DFT results

Within PET-OMAD-S+D3(BJ) (machine-learned potential), rhombohedral Li2TiMoO6 in R3, #146 (remark: without LO-TO splitting) is found to have a highest Γ-point phonon frequency of 889 cm⁻¹.

Within EAM (force field), C15 ZrMo$_2$ (biaxially strained by +1.6% in the (001) plane) (remark: without LO-TO splitting) is found to have a highest Γ-point phonon frequency of 301 cm⁻¹.

Within DFT (LDA), TiNbSi$_2$ in Pmmm, #47 (+3% [010] uniaxial strain) (remark: without LO-TO splitting) is found to have a highest Γ-point phonon frequency of 398 cm⁻¹.

ordered GaTe$_{0.5}$Se$_{0.5}$ in R3m, #160 (under biaxial strain of +2% in the (0001) plane, other dimensions fixed) was studied in DFT (LDA) (remark: without LO-TO splitting), where its highest Γ-point phonon frequency equals 292 cm⁻¹.

Within SevenNet-0 (machine-learned potential), Ti$_4$CrFe$_2$Ir in R3m, #160 (remark: without LO-TO splitting) is found to have a highest Γ-point phonon frequency of 268 cm⁻¹.

Within MACE-MPA-0 (machine-learned potential), Ge2AlTaO6 in P4/mmm (remark: without LO-TO splitting) is found to have a highest Γ-point phonon frequency of 753 cm⁻¹.

As measured, InSb (F-43m) has a highest zone-centre phonon of 184.8 cm⁻¹. zinc-blende InSb in F-43m was studied in revTPSS (remark: without LO-TO splitting), where its highest Γ-point phonon frequency equals 171 cm⁻¹.

Within DFT-PBE, BaGa$_5$ in P6/mmm, #191 (remark: without LO-TO splitting) is found to have a highest Γ-point phonon frequency of 145 cm⁻¹.

WMoS$_2$Se$_2$ in P$\bar{6}$m2, #187 was studied in DFT (LDA) (remark: without LO-TO splitting), where its highest Γ-point phonon frequency equals 429 cm⁻¹.

Cr$_2$Tl in I4/mmm, #139 (biaxially strained by +3% in the (001) plane) was studied in PET-MAD-S 1.6 (machine-learned potential) (remark: without LO-TO splitting), where its highest Γ-point phonon frequency equals 280 cm⁻¹.

Within GFN1-xTB (tight binding), ordered GaP$_{0.75}$Sb$_{0.25}$ in Amm2, #38 (remark: without LO-TO splitting) is found to have a highest Γ-point phonon frequency of 310 cm⁻¹.

ordered Al$_{0.2}$Sc$_{0.8}$N in I4/m, #87 was studied in PET-OMat-S (machine-learned potential) (remark: without LO-TO splitting), where its highest Γ-point phonon frequency equals 584 cm⁻¹.

matlockite-type BaFBr (under uniaxial strain of +2.4% in the [110] direction, other dimensions fixed) was studied in DFT-PBEsol (remark: without LO-TO splitting), where its highest Γ-point phonon frequency equals 255 cm⁻¹.

Si5Ge3 in P-43m (at 2 GPa) was studied in GFN1-xTB (tight binding) (remark: without LO-TO splitting), where its highest Γ-point phonon frequency equals 432 cm⁻¹.

Within DFT-PBE, SnSrTi$_2$O$_6$ in P4/mmm, #123 (remark: without LO-TO splitting) is found to have a highest Γ-point phonon frequency of 697 cm⁻¹.

Measurements on Ge0.25Si0.75 (diamond-type random alloy, Fd-3m) find a highest zone-centre phonon of 502 cm⁻¹ (film, 300 K, Raman scattering). ordered Ge$_{0.25}$Si$_{0.75}$ in R3m, #160 (biaxially strained by -2% in the (0001) plane) was studied in PET-OMat-S (machine-learned potential) (remark: without LO-TO splitting), where its highest Γ-point phonon frequency equals 504 cm⁻¹.

Within PET-MAD-S 1.6 (machine-learned potential), Zr$_2$CN in P4/mmm, #123 (under biaxial strain of +3% in the (100) plane, other dimensions fixed) (remark: without LO-TO splitting) is found to have a highest Γ-point phonon frequency of 434 cm⁻¹.

In the lab, unstrained BaTiO3 (Amm2) shows a highest zone-centre phonon of 532 cm⁻¹ (Raman scattering). Within DFT-PBEsol, orthorhombic perovskite BTO (biaxially strained by +1% in the (010) plane) (remark: without LO-TO splitting) is found to have a highest Γ-point phonon frequency of 529 cm⁻¹.

indium bismuthide in P4/nmm, #129 (+2.4% [001] uniaxial strain) was studied in PET-OMat-S (machine-learned potential) (remark: without LO-TO splitting), where its highest Γ-point phonon frequency equals 127 cm⁻¹.

Within MACE-MPA-0 (machine-learned potential), YScAlN$_3$ in P3m1, #156 (under biaxial strain of +1.5% in the (0001) plane, other dimensions fixed) (remark: without LO-TO splitting) is found to have a highest Γ-point phonon frequency of 628 cm⁻¹.

Within DFT-PBEsol, Ni3Al in Fm-3m (remark: without LO-TO splitting) is found to have a highest Γ-point phonon frequency of 334 cm⁻¹.

PtZnGe2 in P-3m1 was studied in SevenNet-0 (machine-learned potential) (remark: without LO-TO splitting), where its highest Γ-point phonon frequency equals 242 cm⁻¹.

Within DFT-PBE, LiMg$_2$Pt in Fm$\bar{3}$m, #225 (under biaxial strain of +2% in the (111) plane, other dimensions fixed) (remark: without LO-TO splitting) is found to have a highest Γ-point phonon frequency of 355 cm⁻¹.

Within PET-OMAD-S (machine-learned potential), ordered CoGe$_{0.25}$Si$_{0.75}$ in R3, #146 (at 1.5 GPa) (remark: without LO-TO splitting) is found to have a highest Γ-point phonon frequency of 425 cm⁻¹.